TaV2In (space group R-3m) was studied in r²SCAN, where its energy of formation equals -0.06 eV per atom.
orthorhombic Au1 Ba1 Se2 Te1 Y1 (space group Cmcm, #63) was studied in r2SCAN+rVV10, where its energy of formation equals -1.62 eV per atom.
Within r²SCAN, Co2HfGe (space group Pnma) is found to have an energy of formation of -0.33 eV per atom.
Within r2SCAN+rVV10, monoclinic Ir1 Ru1 Se4 (space group P2$_1$/m, #11) is found to have an energy of formation of -0.43 eV per atom.
Within r2SCAN+rVV10, CdPbAs8 (space group P-1) is found to have an energy of formation of -0.01 eV per atom.
orthorhombic Ge3 Mg1 Mn4 (space group Cmmm, #65) was studied in r²SCAN, where its density equals 5.78 g/cm³, its energy above competing phases equals 105 meV/atom, its cohesive energy equals 3.41 eV/atom and its states at Fermi level equals 0.26 per eV per atom.
YCoIn2 (space group Imma) was studied in r²SCAN, where its density equals 7.28 g/cm³, its energy above competing phases equals 77 meV/atom, its cohesive energy equals 3.78 eV/atom and its states at Fermi level equals 0.53 per eV per atom.
Within r2SCAN+U, trigonal Mo1 O6 Ta2 (space group P$\bar{3}$1m, #162) is found to have a shear modulus of 93 GPa and a Young's modulus of 241 GPa.
TlYbZnCl7 (space group Cm) was studied in r²SCAN, where its density equals 3.81 g/cm³, its energy above competing phases equals 115 meV/atom and its cohesive energy equals 3.00 eV/atom.
Within r2SCAN+U+rVV10, rhombohedral Al1 Bi1 Ni2 O6 (space group R3, #146) is found to have a density of 7.12 g/cm³ and an energy above competing phases of 40 meV/atom.
monoclinic Co1 Ni3 Te8 V4 (space group Pm, #6) was studied in r2SCAN+rVV10, where its depth of a free layer's highest filled level below the vacuum's equals 4.55 eV, its step in the vacuum level across a free layer equals 0.02 eV, its calculated excess of a free layer's band gap over the crystal's equals 0.00 eV, its net moment of a free layer equals 6.5 μB per nm² and its exfoliation energy equals 23.2 meV/Å².
hexagonal Ge2 Sb5 Sn2 (space group P6/mmm, #191) was studied in r2SCAN+rVV10, where its energy of formation equals 0.24 eV per atom.
Co2NiSi (space group I-4m2) was studied in r²SCAN, where its bulk modulus equals 217 GPa.
Hf2FeRh2Sn2 (space group P-4m2) was studied in LDA, where its shear modulus equals 66 GPa and its Young's modulus equals 176 GPa.
hexagonal C1 Mn1 Re1 (space group P6$_3$mc, #186) was studied in r²SCAN, where its largest atomic moment equals 1.25 μB, its magnetisation equals 0.00 T, its size of the spin polarisation at Fermi level equals 0.00 % and its lead of parallel spins over the best other order equals -21 meV per magnetic atom.
rhombohedral Al3 Li3 Mn1 O7 (space group R3m, #160) was studied in r2SCAN+U, where its gain of a spin spiral over the lowest collinear order equals 39.8 meV per magnetic atom, its twist of the spin spiral equals 423 ° per nm, its period of the spin spiral equals 9 Å and its angle from collinear of the spiral's nearest spins that turn equals 60 °.
trigonal Bi2 In1 Li4 Tl1 (space group P$\bar{3}$m1, #164) was studied in r2SCAN+rVV10, where its energy of formation equals -0.37 eV per atom.
Within HSE06, YMn3O5 (space group P63/mmc) is found to have a calculated band gap of 1.72 eV.
simple hexagonal tin (treated as non-magnetic) was studied in r2SCAN+U+rVV10, where its density equals 7.29 g/cm³ and its states at Fermi level equals 0.464 per eV per atom. As measured, Sn (phase not stated) has a density of 7.3 g/cm³ (293 K, higher of two allotrope values).
hexagonal Be3 Mn2 Zr1 (space group P6/mmm, #191) was studied in r²SCAN, where its net moment equals 0.00 μB per atom.
monoclinic In2 S5 Sn2 (space group C2/m, #12) was studied in r2SCAN+rVV10, where its calculated band gap equals 0.00 eV.
Within r2SCAN+rVV10, cubic Bi1 Ir1 O3 (space group Fd$\bar{3}$m, #227) is found to have an energy of formation of -1.02 eV per atom.
Within r2SCAN+U, Rh2O3(II)-type ferric oxide (space group Pbcn, #60) is found to have a volume of 9.9 Å³ per atom. In experiments on Fe2O3 (R-3c), the volume is 10.06 Å³/atom (diffraction).
Within r²SCAN, rhombohedral Cr1 Ga3 N2 Nb6 (space group R32, #155) is found to have a largest atomic moment of 2.77 μB, a magnetisation of 0.00 T, a size of the spin polarisation at Fermi level of 0.00 % and a lead of parallel spins over the best other order of -29.3 meV per magnetic atom.